First-principles data

Crystal	System	Functional	Remark	ω_max(Γ) [cm-1]	experimental value
marcasite iron disulphide	under biaxial strain of -1.5% in the (001) plane	GGA-PBE	without LO-TO splitting	474	unstrained FeS2 (Pnnm): highest zone-centre phonon 455 cm⁻¹ (Raman scattering)